Simulation summary

* SrGa2O4 (P21/m): r2SCANh ε_s 12; vs lab value: SrGa2O4 (P21/c): static permittivity = 9.2 (ceramic, microwave frequency, sintered at 1275 C)
* As1 Ga1 S1 Zn1 (R3m), temperature: 300: r2SCAN+rVV10 lattice thermal conductivity κ_L in the c direction at room temperature from the phonon BTE with the r2SCAN functional 21.63 W/m-K
* Cl6 In2 Mg1 (R3): HSE06 hybrid DFT computed direct band gap 3.17 eV, computed band-gap energy (incl. SOC) 2.22 eV
* Pd1 Pt1 Se2 (P42/m): HSE06 hybrid DFT computed bandgap energy 0.6 eV
* NaAg3Ti2Se6 (P31m): r2SCAN+rVV10 volume 23 Å3/atom
* 2H-WSe2 (P63/mmc): Boltzmann equation in r2SCAN+rVV10 off-diagonal fraction κ_OD/κ_L at room temperature (BTE, r2SCAN) 0.08 %, anisotropy factor κ_lat(max)/κ_lat(min) at room temperature from the BTE with the r2SCAN meta-GGA 21.11, 300 K lattice thermal conductivity (LTC) in the lowest-κ direction from r2SCAN Boltzmann transport calculations 2.72 W/m-K, r2SCAN BTE mode-averaged phonon linewidth normalized by frequency at room temperature 0.21 %, average κ_lat (r2SCAN+vdW, 300 K) 39.24 W/m-K; vs lab value: thermal conductivity = 2.45 W/(m K) (along c, 295 K, time-domain thermoreflectance)
* Al8 Cu3 Pd1 (Pm-3m), (100) slab: r2SCAN meta-GGA surface energy per unit area 1.7 J/m^2
* Cr3 Cs1 Ni2 O12 Tl1 (P213): r2SCAN+U (remark: the magnetic order is undecided) E(lowest non-FM order) − E(FM) -1 meV per magnetic atom
* Ge1 Na2 S3 (Cmc21): G0W0 from r2SCAN (with r2SCAN's spin-orbit coupling added) computed min. direct gap (G0W0, incl. SOC) 4.52 eV, computed G0W0+SOC direct–fundamental gap difference 0.07 eV
* Ca2Tm3As3TeS (Cm): r2SCAN meta-GGA (remark: 4f levels left out) computed bandgap energy 0.3 eV
* As1 Sc3 Se1 (P21/m): r2SCAN, from the Fermi surface average plasma frequency 2.15 eV
* Nb2SeS (P-6m2): r2SCAN meta-GGA magnetic moment per atom 0.0 Bohr magnetons per atom
* AgZn3 (R-3m): r2SCAN meta-GGA magnetic moment per atom 0.0 Bohr magnetons per atom
* Mg3Cd5Se16 (R-3): r2SCAN+rVV10 K_0 59 GPa
* C1 Mg8 O9 Ti2 (R-3m): r2SCAN meta-GGA spectral width of the transparent region above the lowest plasmon frequency 0.17 eV, spectral width of the hyperbolic region 1.16 eV, chroma C* 6, L* value 39, CIELAB red–green component 5, CIELAB yellow-blue coordinate b* 2
* As1 Ga1 Ge2 (R3m), temperature: 300: Boltzmann equation in r2SCAN+rVV10 average κ_lat (r2SCAN+vdW, 300 K) 39.6 W/m-K, 300 K lattice thermal conductivity (LTC) in the lowest-κ direction from r2SCAN Boltzmann transport calculations 36.43 W/m-K, anisotropy factor κ_lat(max)/κ_lat(min) at room temperature from the BTE with the r2SCAN meta-GGA 1.13, r2SCAN BTE mode-averaged phonon linewidth normalized by frequency at room temperature 0.50 %, off-diagonal fraction κ_OD/κ_L at room temperature (BTE, r2SCAN) 0.79 %